DFT results

1. Ti2CCl2 MXene: r2SCAN+rVV10 calculated bandgap energy 0.00 eV
2. Co6FeMn (space group P4/mmm): MEAM (force field) second-order elastic constant C44 101.0 GPa, polycrystalline Poisson's ratio ν (Hill average) 0.331, isotropic aggregate VP 5.944 km/s, transverse elastic wave velocity in the polycrystal 2.990 km/s, Debye temperature from elastic constants 445.6 K
3. Cd8SSeTe6 (space group Pmm2), biaxially strained by +1% in the (100) plane, cell otherwise fixed: HSE06@PBE calculated Eg (direct) 1.058 eV
4. Ga5SbAs6 (space group Pmm2): LAK density of states within about 0.4 eV of the Fermi energy 0.142 states/eV per atom
5. Na3Ag2 (space group P4/mmm): GGA-PBEsol cell volume per atom 24.1 A^3/atom
6. SnSSe (space group Cm), -1.2% biaxial strain in the (100) plane: PBE+D3(BJ) cell volume per atom 23.8 A^3/atom
7. Bi2Sb2S3Te2Se, 2D sheet: HSE06@PBE (remark: doubtful) ionization potential (IP) 5.43 eV
8. Al2NiCo (space group P4/mmm), (001) biaxial strain, ε = +3%: GGA-PBEsol net magnetization 0.12 μB/atom
9. ZnHgSeTe (space group P3m1): Stillinger-Weber (force field) cell volume per atom 28.2 A^3/atom
10. Hf4CN2 (space group I4/mmm): GGA-PBE enthalpy of formation -1.32 eV atom⁻¹
11. Ge3Si (space group C2/m), uniaxial strain ∥ [001]: +2%: Tersoff (force field) cell volume per atom 22.2 A^3/atom
12. olivine CdLiPO4, uniaxial strain ∥ [100]: -2.25%: PET-OMAD-S (machine-learned potential) cell volume per atom 11.5 A^3/atom [measured: unstrained CdLiPO4 (Pna21): volume = 11.54 Å³/atom (diffraction)]
13. IrRu (space group P-6m2), (0001) biaxial strain, ε = -2%: PET-OMat-S (machine-learned potential) cell volume per atom 13.8 A^3/atom
14. Al2Y3InN6 (space group P3m1): GGA-PBEsol me* 0.25 m_0
15. PbSnF4 (lead tin fluoride) (space group R-3m): HSE06@PBE calculated bandgap energy 4.44 eV [measured: PbSnF4 (fluorite, Fm-3m): band gap = 3.5 eV (quenched to room temperature)]
16. α-cristobalite silica (space group P41212), -1.5% uniaxial deformation along [001], cell otherwise fixed: GGA-PBE lowest zone-center optical phonon frequency (negative if imaginary) 54.01 cm-1, average ε∞ 2.238 [measured: unstrained SiO2 (P41212): electronic permittivity = 2.2 (along c)]
17. VW3Se8 (space group P3m1): PBE+D3(BJ) cell volume per atom 19.8 A^3/atom
18. Ga4P3As (space group P-4m2), (001) biaxial strain, ε = -2.4%: GW (G0W0@PBEsol) calculated Eg (direct) 1.962 eV
19. Nb2O2F3 (space group C2/c), (001) biaxial strain, ε = +3%: r²SCAN (remark: doubtful) density of states within about 0.4 eV of the Fermi energy 0.380 states/eV per atom
20. GaBi (space group Fm-3m): rSCAN density of states within about 0.2 eV of the Fermi energy 0.564 states/eV per atom, mean Fermi velocity ⟨vF⟩ 12.81 10⁵ m/s
21. SiGe (space group Pmna), sheared by +1.5% between the [100] and [010] axes: GGA-PBE energy relative to the unstrained structure 0.655 meV atom⁻¹, shear stress component 0.622 GPa
22. tetragonal perovskite lead titanate, (001) biaxial strain, ε = -0.5%: GGA-PBE lowest zone-center optical phonon frequency (negative if imaginary) 94.97 cm-1, average ε∞ 6.130, n_avg (long-wavelength limit, mean over directions) 2.476, optical anisotropy Δn (ne − no) -0.059 [measured: unstrained PbTiO3 (P4mm): electronic permittivity = 6.25; unstrained PbTiO3 (tetragonal, P4mm): refractive index = 2.75 (at 589 nm)]
23. MnTb3B7 (space group Cmcm): GGA-PBE cell volume per atom 11.6 A^3/atom
24. Pb8S6SeTe (space group R-3m), -1.5% uniaxial strain along [0001], other dimensions held: GGA-PBE me* 0.15 m_0
25. BiAgF4 (space group Cmmm): LDA calculated Eg (direct) 1.161 eV
26. alpha′-V2NaO5: GGA-PBE largest single-site spin moment (m_max) 0.538 μ_B
27. HgZnSSe (space group R3m), uniaxial strain ∥ [11-20]: -2%: HSE06@PBE calculated Eg (direct) 1.176 eV
28. YAsSe2Te2 (space group P-6m2): r²SCAN (remark: doubtful) density of states within about 0.2 eV of the Fermi energy 0.605 states/eV per atom
29. GeGa2Se2Te2 (space group R-3m): MACE-MPA-0 (machine-learned potential) (remark: doubtful: it includes the strain energy of another functional's geometry) enthalpy of formation -0.11 eV atom⁻¹
30. Ga2In4Sb3As3 (space group P-4m2): revPBE calculated bandgap energy 0.00 eV
31. BiPbFeSr (space group I4/mmm): GGA-PBEsol (remark: not the ground state) net magnetization 0.63 μB/atom
32. Al3Ga2As3Sb2 (space group R3m), (11-20) biaxial strain, ε = +3%: GGA-PBEsol energy relative to the unstrained structure 16.59 meV atom⁻¹, average in-plane stress (σxx + σyy)/2 (tensile > 0) 3.510 GPa